First-principles data

Crystal	Symmetry	Case	Functional	Remark	Result	experimental value
PdPtFe2	Pmm2	-	PBE	doubtful: it includes the strain energy of another functional's geometry	formation energy -0.11 eV per atom	-
CoFe	P-3m1	-1.5% biaxial strain in the (10-10) plane	PBEsol	doubtful	volume 10.0 Å³ per atom	unstrained CoFe (Pm-3m): volume 11.66 Å³/atom (diffraction)
Co2Al13Cd	Amm2	+0.5% biaxial strain in the (001) plane	PBE	-	longest distance from Co to its first shell of neighbours 2.788 Å; strain normal to the (001) plane -0.651 %	-
BiSbSe3	-	2D slab, +2.4% biaxial strain in its plane	PBE0@PBE	-	ionization energy 6.22 eV	-
Si7C	P3m1	+0.8% uniaxial strain along [11-20]	PBE	-	lattice constant a 3.678 Å; lattice constant c 12.20 Å; density 2.410 g/cm³; mean distance to the nearest neighbour 2.190 Å; shortest distance from C to its first shell of neighbours 1.918 Å; longest distance from C to its first shell of neighbours 1.918 Å	-
BN (boron nitride)	P-6m2	started as WC type	LDA	doubtful: it includes the strain energy of another functional's geometry	energy relative to the P-6m2 structure 2491 meV/atom	-
Nb2AlNaO6	P4/mmm	-	PBE	-	formation energy -2.19 eV per atom	-
Ti8CN3	P2/m	-	r2SCAN	-	shortest distance from C to its first shell of neighbours 2.098 Å; longest distance from C to its first shell of neighbours 2.100 Å	-
ordered Ge0.9Si0.1	I-4m2	-	Tersoff (force field)	without LO-TO splitting	highest zone-center phonon 432 cm⁻¹	-
Sn2ZnMgO6	R3	-	PBE	-	hole mass (harmonic mean over directions) 2.114 m_e	-
Hf2N2S	Immm	-	HSE06@PBE	-	theoretical band gap 3.27 eV	-
θ-Al2O3	C2/m	-4.5% biaxial strain in the (001) plane	LDA	-	energy relative to the unstrained cell 28.64 meV/atom; mean in-plane stress, positive in tension -5.282 GPa	-
AlY2P3	P-6m2	-	PET-OMAD-S (machine-learned potential)	-	elastic constant C11 152.3 GPa; elastic constant C12 53.56 GPa; elastic constant C13 46.28 GPa; elastic constant C33 183.0 GPa; elastic constant C44 -59.00 GPa	-
W2GaCuO8	C2/c	-2% biaxial strain in the (100) plane	r2SCAN	-	lattice constant a 9.415 Å; lattice constant b 11.14 Å; lattice constant c 4.837 Å; density 8.232 g/cm³; mean distance to the nearest neighbour 1.877 Å; shortest distance from W to its first shell of neighbours 1.810 Å	-
CdI2-type magnesium diiodide	-	-	CHGNet 0.3.0+D3(BJ) (machine-learned potential)	without LO-TO splitting	highest zone-center phonon 165 cm⁻¹	-
Cu3Ni	P-6m2	-	PBE	-	density of states within about 0.2 eV of the Fermi level 0.506 states/eV per atom; mean Fermi velocity 5.486 10⁵ m/s	-
rock-salt lithium chloride	Fm-3m	at 6 GPa	mBJ	-	theoretical smallest direct gap 8.937 eV	LiCl (NaCl structure, Fm-3m) at ambient pressure: band gap 9.4 eV
MoNb2N3	P-6m2	+3% uniaxial strain along [1-100], other dimensions held	r2SCAN	-	mean distance to the nearest neighbour 2.190 Å; shortest distance from Nb to its first shell of neighbours 2.211 Å; longest distance from Nb to its first shell of neighbours 2.249 Å	-
Nb2AlC MAX phase	P63/mmc	-	LDA	-	density of states within about 0.2 eV of the Fermi level 0.405 states/eV per atom	-
rock-salt chromium(III) nitride	Fm-3m	-	PBE	not the ground state	density 6.053 g/cm³; mean distance to the nearest neighbour 2.084 Å; lattice constant a 4.168 Å; mean distance from the Cr site to its 6 nearest neighbours 2.084 Å	density 6.14 g/cm³ (cubic, theoretical), a = 4.14 Å (cubic B1 rocksalt, paramagnetic, 300 K)
Nb6CP5	P2/m	-	PET-OMat-S (machine-learned potential)	-	bulk modulus 169 GPa	-
TaPb2BiO6	Fm-3m	-	PBE	-	formation energy -1.59 eV per atom	-
HfCuN2	P3m1	-	PBE	-	elastic constant C13 102.8 GPa; elastic constant C33 316.9 GPa; elastic constant C44 36.79 GPa; Poisson's ratio (Hill average) 0.342; longitudinal speed of sound in a polycrystal 5.382 km/s; transverse speed of sound in a polycrystal 2.638 km/s	-
Mo3WTa4N8	C2/m	+2.25% biaxial strain in the (010) plane	r2SCAN	-	longest distance from Mo to its first shell of neighbours 2.251 Å; strain normal to the (010) plane -1.832 %	-
Al2Ga3InP6	P3m1	-	SCAN	doubtful: it includes the strain energy of another functional's geometry	formation energy -0.52 eV per atom	-
Al3Sc4N7	Immm	+1.2% biaxial strain in the (001) plane	PBEsol	-	volume 10.2 Å³ per atom	-
ordered Zr0.5Ti0.5As	P-6m2	P-6m2 order with 27% unlike pairs	PBE	-	theoretical band gap 0.00 eV	-
In3BP4	Pm	-	PBE	-	mean distance from the P site to its first shell of neighbours 2.384 Å	-
ordered WS0.75Se1.25	Cm	+1.5% biaxial strain in the (100) plane, other dimensions held	LDA	-	theoretical band gap 0.79 eV	-
Li2AgHF2	P-3m1	-1.5% biaxial strain in the (0001) plane	r2SCAN+SOC	doubtful: so small a gap may close between the k-points	theoretical band gap 0.05 eV	-
Ru2Si	P6_3/mmc	-	AM05	-	theoretical band gap 0.00 eV	-
4H-carborundum	-	+1.2% biaxial strain in the (0001) plane	PBE	-	energy relative to the unstrained cell 5.255 meV/atom; mean in-plane stress, positive in tension 6.616 GPa	-